PBEsol predicts that InAs has a lattice constant a of 6.092 Å, a density of 5.575 g/cm³, a mean distance to the nearest neighbour of 2.638 Å, a shortest distance from As to its first shell of neighbours of 2.638 Å and a longest distance from As to its first shell of neighbours of 2.638 Å. Experiment gives it a = 6.058 Å (zincblende, ambient conditions) and a density of 5.667 g/cm³ (cubic, 300 K).
LDA predicts that ordered In0.75Ga0.25N [Cm] has a computed band gap of 0.00 eV.
PBEsol predicts that WGeSi [C2/m] has a formation energy of -0.23 eV per atom.
PBEsol gives C15 MgZn2 [Fd-3m] (remark: doubtful) a lowest optical phonon at the zone centre (negative if imaginary) of 73.57 cm⁻¹.
r2SCAN predicts that BiSi3 [Im-3m] (remark: doubtful) has a mean Fermi velocity of 9.397 10⁵ m/s.
AM05 predicts that perovskite YCrO3 (ferromagnetic configuration) has a net magnetic moment of 0.60 μB per atom.
PBE gives ordered MnSe0.5Te0.5 [P-6m2] ((0001) in-plane biaxial strain of -1.6%) a largest spin moment on one atom of 3.847 μB, an energy relative to the unstrained cell of 3.582 meV/atom and a mean in-plane stress, positive in tension of -1.396 GPa.
PET-OMAD-S (machine-learned potential) gives CsCdBr3 [P63/mmc] (+1% uniaxial strain along [11-20]) a volume of 33.8 Å³ per atom. In experiments on unstrained CsCdBr3 (P63mc), the volume is 34.87 Å³/atom (293 K, diffraction).
PBEsol predicts that Te11Se [C2] has a shortest distance from Te to its first shell of neighbours of 2.699 Å and a longest distance from Te to its first shell of neighbours of 2.930 Å.
PBEsol gives ordered W0.6Mo0.4C [Cm] (under biaxial strain of +1.5% in the (100) plane, other dimensions fixed) a density of states within about 0.2 eV of the Fermi level of 0.179 states/eV per atom, an energy relative to the unstrained cell of 13.20 meV/atom and a mean in-plane stress, positive in tension of 13.56 GPa.
PBEsol gives C5Si [P3m1] ((0001) in-plane biaxial strain of -0.75%) a lattice constant a of 2.695 Å, a lattice constant c of 6.764 Å, a density of 3.441 g/cm³, a mean distance to the nearest neighbour of 1.582 Å, a shortest distance from C to its first shell of neighbours of 1.524 Å and a longest distance from C to its first shell of neighbours of 1.638 Å.
SevenNet-l3i5 (machine-learned potential) predicts that Ba4Cu2P3Cl3 [C2/m] (remark: doubtful: it relaxed to a cell whose proportions differ from the given one's by over 8%) has a shear modulus (Hill average) of 9.87 GPa and a Young's modulus (Hill average) of 25.19 GPa.
PBE gives Ca2BiTaO6 [Pmm2] a density of 5.491 g/cm³, a mean distance to the nearest neighbour of 2.063 Å, a lattice constant a of 3.922 Å, a lattice constant b of 7.905 Å, a lattice constant c of 5.522 Å and a mean distance from the Ca site to its 8 nearest neighbours of 2.746 Å.
SevenNet-l3i5 (machine-learned potential) predicts that cubic perovskite GeTiO3 has a volume of 11.7 Å³ per atom.
rSCAN gives Hf3SnO8 [P-43m] a computed band gap of 4.47 eV.
LDA gives Ga2Al3BN6 [Cm] a mean electron effective mass of 0.34 electron masses.